crystal & symmetry & case & method & remark & result & experiment \\
\hline
AcRhTe & F-43m & - & HSE & - & calculated min. direct gap 0.73 eV & - \\
Cs$_{2}$CuAuSe$_{6}$ & C2 & - & r²SCAN & - & E$_{f}$ -0.6 eV per atom & - \\
PtAu$_{7}$In$_{2}$ & Pm & - & r²SCAN & - & density 16.78 g/cc; energy relative to competing phases 36 meV atom⁻¹; cohesive energy 3.59 eV per atom; DOS at E$_{F}$ 0.27 per eV per atom & - \\
PbFCl-type LaSF & - & - & r2SCAN+rVV10 & - & shear elastic modulus 49 GPa; E 127 GPa & - \\
ScZrSi2 & P21/m & - & derived from the RPA on formation and cohesion (on PBEsol's orbitals) & - & RPA heat of formation per unit mass 1.747 kJ/g & - \\
CsCrS$_{2}$ & P$\bar{1}$ & - & r²SCAN & - & net spin moment 0.0 μ_B/atom & - \\
CaSc$_{2}$SnO$_{6}$ & P$\bar{1}$ & - & GGA-PBE & - & density 4.35 g/cc; energy relative to competing phases 31 meV atom⁻¹; cohesive energy 6.07 eV per atom & - \\
NaGaO$_{2}$ & I$\bar{4}$2d & - & r²SCAN & - & density 4.04 g/cc; cohesive energy 4.45 eV per atom & NaGaO2 (β-NaFeO2 type, Pna21): density = 3.91 g/cm³ \\
Na$_{4}$Si$_{5}$N$_{8}$ & C2 & - & r²SCAN & - & E$_{f}$ -1.0 eV per atom & - \\
ZnSiO$_{3}$ ilmenite & - & - & r2SCANh & - & net spin moment 0.0 μ_B/atom & - \\
Na$_{2}$PtS$_{3}$ & C2/m & - & HSE & - & calculated min. direct gap 2.33 eV; density 4.88 g/cc; energy relative to competing phases 29 meV atom⁻¹ & - \\
BiSeI & Pnma & - & HSEsol & - & calculated bandgap energy 2.1 eV & optical gap = 1.28 eV (optical absorption) \\
Ti2CO & Fd-3m & - & r²SCAN & - & bulk elastic modulus 241 GPa & - \\
Rb$_{2}$Tl$_{8}$S$_{5}$ & C2/m & - & r2SCAN+rVV10 & - & shear elastic modulus 7 GPa; E 19 GPa & - \\
ScVNi$_{2}$Sn$_{2}$ & P$\bar{4}$m2 & - & GGA-PBE & - & density 6.96 g/cc; energy relative to competing phases 1 meV atom⁻¹; cohesive energy 4.64 eV per atom & - \\
YNiSi$_{3}$ & Cmmm & - & r²SCAN & - & volume 16 Å³/atom & YNiSi3 (Amm2): volume = 16.59 Å³/atom (diffraction) \\
Co$_{3}$NbN$_{4}$ & P$\bar{4}$3m & double counting: fixed, kelvin: 600 & PBEsol+DMFT at 600 K with no U on the anions and a fixed double counting, paramagnetic & - & DMFT bandgap E$_{g}$ in the PM phase 0.0 eV; DMFT mass enhancement 1/Z 1.9; DMFT Sommerfeld coefficient per mole of formula units 46.5 mJ/(mol K²); largest PM-state long-lived site magnetic moment along one axis calculated with DMFT 0.7 μB; maximum root-mean-square z component of the instantaneous local moment in DMFT 1.69 μB & - \\
Cs$_{2}$PdBr$_{4}$ & P4/mmm & - & r2SCAN+rVV10 & - & E$_{f}$ -1.4 eV per atom & - \\
ScFe$_{2}$Ge$_{2}$ & Pbcm & - & r²SCAN & - & maximum on-site magnetic moment 2.53 μB; saturation magnetization 0.00 T; energy gain of the FM state over the most stable alternative spin configuration -157 meV per magnetic atom & - \\
KLa$_{2}$NiO$_{5}$ & P2$_{1}$/c & - & r2SCAN+U & the magnetic order is undecided & net spin moment 0.1 μ_B/atom & - \\
Na$_{3}$Sr$_{2}$IrO$_{6}$ & C2/m & - & r²SCAN & - & maximum on-site magnetic moment 0.86 μB; saturation magnetization 0.00 T; energy gain of the FM state over the most stable alternative spin configuration -7 meV per magnetic atom & - \\
MnVO$_{4}$ & Pnc2 & - & r²SCAN & - & maximum on-site magnetic moment 3.02 μB; saturation magnetization 0.81 T; unsigned degree of spin polarisation at E$_{F}$ 100 %; energy gain of the FM state over the most stable alternative spin configuration 34 meV per magnetic atom & - \\
La$_{2}$NiScO$_{6}$ & C2/m & - & r2SCAN+U & - & maximum on-site magnetic moment 0.96 μB; saturation magnetization 0.00 T; energy gain of the FM state over the most stable alternative spin configuration -1 meV per magnetic atom & - \\
Cd$_{2}$Si$_{2}$SbAs$_{3}$ & C2 & - & HSE & - & calculated bandgap energy 1.1 eV & - \\